Simulation summary

Formula & Symmetry & Case & Method & Remark & Mean atomic volume [Å³ per atom] & measured \\
\hline
orthorhombic Mg$_{7}$PbSe$_{6}$Te$_{2}$ & Amm2, #38 & -1.2% [001] uniaxial strain & PBEsol & - & 29.2 & - \\
trigonal ScGe$_{2}$SbSe$_{5}$ & P3m1, #156 & - & rev-vdW-DF2 & - & 24.1 & - \\
baddeleyite (ZrO$_{2}$) & - & under 4 GPa & PBEsol & - & 11.3 & ZrO2 (P21/c) at ambient pressure: volume = 11.70 Å³/atom (diffraction) \\
trigonal TiO$_{2}$ & P3$_{2}$21, #154 & - & PBE & - & 17.3 & TiO2 (P42/mnm): volume = 10.39 Å³/atom (diffraction) \\
orthorhombic CoAl & Imma, #74 & - & MACE-MPA-0 (machine-learned potential) & - & 12.1 & - \\
4H-GaSe & - & +0.5% [11$\bar{2}$0] uniaxial strain & r2SCAN+D3(BJ) & - & 24.5 & unstrained GaSe (P63mc): volume = 24.41 Å³/atom (diffraction) \\
Ag4PdNiSn2 & Pm & +3% biaxial strain in the (001) plane & SevenNet-0 (machine-learned potential) & - & 17.9 & - \\
ScInSi2O7 & C2 & -2% biaxial strain in the (010) plane & SevenNet-l3i5 (machine-learned potential) & - & 11.9 & - \\
orthorhombic Bi$_{2}$Se$_{2}$ICl & Pmn2$_{1}$, #31 & - & r2SCAN+D3(BJ) & - & 30.8 & - \\
rhombohedral GaIn$_{6}$P$_{7}$ & R3m, #160 & - & PET-OMat-S (machine-learned potential) & - & 25.7 & - \\
tetragonal Ga$_{5}$NSb$_{4}$ & P4/mmm, #123 & - & LDA & - & 20.9 & - \\
monoclinic Ti$_{7}$NiSi$_{8}$ & Cm, #8 & (001) in-plane biaxial strain of -4.5% & PBE & - & 14.2 & - \\
hexagonal ZrNi$_{6}$Si$_{6}$ & P6/mmm, #191 & +0.75% [0001] uniaxial strain & PET-OMat-S (machine-learned potential) & - & 12.4 & - \\
wurtzite CdSe & P63mc & -1% uniaxial strain along [0001] & bond-order (force field) & - & 27.5 & unstrained CdSe (P63mc): volume = 28.05 Å³/atom (diffraction) \\
orthorhombic ordered Sb$_{2}$S$_{1.5}$Te$_{1.5}$ & Immm, #71 & under 8 GPa & PBEsol & - & 24.0 & - \\
trigonal ordered InAs$_{0.5}$Sb$_{0.5}$ & P3m1, #156 & - & PBEsol & - & 31.4 & - \\
TaHf4C2N3 & R-3m & - & PET-OMAD-S (machine-learned potential) & - & 11.4 & - \\
orthorhombic Zn$_{2}$SnO$_{4}$ & Pbam, #55 & (001) in-plane biaxial strain of +0.5% & PBEsol & - & 11.7 & - \\
monoclinic TiVO$_{4}$ & P2$_{1}$/m, #11 & - & PBE & - & 16.4 & - \\
tetragonal Sr$_{2}$NiTeO$_{6}$ & P4/mcc, #124 & - & PBE & not the ground state & 12.9 & Sr2NiTeO6 (C2/m): volume = 12.33 Å³/atom (diffraction) \\
monoclinic TaNbV$_{2}$O$_{10}$ & Pm, #6 & (100) in-plane biaxial strain of +2.4% & r2SCAN & - & 13.3 & - \\
hexagonal Al$_{2}$CO & P$\bar{6}$m2, #187 & - & SevenNet-l3i5 (machine-learned potential) & - & 10.7 & - \\
GeSi7 & R3 & -3% biaxial strain in the (0001) plane & PET-OMat-S (machine-learned potential) & - & 18.1 & - \\
tetragonal ordered ZnSe$_{0.5}$S$_{0.5}$ & P$\bar{4}$m2, #115 & (001) in-plane biaxial strain of -1% & CHGNet 0.3.0 (machine-learned potential) & - & 21.6 & - \\
rhombohedral ordered Sn$_{0.25}$Ge$_{0.75}$ & R3m, #160 & - & PBE & - & 27.0 & - \\
tetragonal Fe$_{2}$PtNi$_{9}$ & P4/mmm, #123 & (001) in-plane biaxial strain of +1% & PBEsol & - & 11.0 & - \\
2H-CuInO$_{2}$ & - & - & PBE & - & 14.3 & CuInO2 (R-3m): volume = 13.60 Å³/atom (diffraction) \\
cubic TiSiO$_{4}$ & F$\bar{4}$3m, #216 & - & r2SCAN & - & 20.5 & - \\
Fe8Co7Ni & P4/mmm & +1% biaxial strain in the (001) plane & MEAM (force field) & - & 11.7 & - \\
tetragonal PdIn$_{3}$ & I4/mmm, #139 & - & optB88-vdW & - & 22.4 & - \\
tetragonal ordered AlSb$_{0.5}$As$_{0.5}$ & P$\bar{4}$m2, #115 & - & PBE & - & 26.8 & - \\
Zr4Al3C6 & P63/mmc & at 10 GPa & PBEsol & - & 11.6 & - \\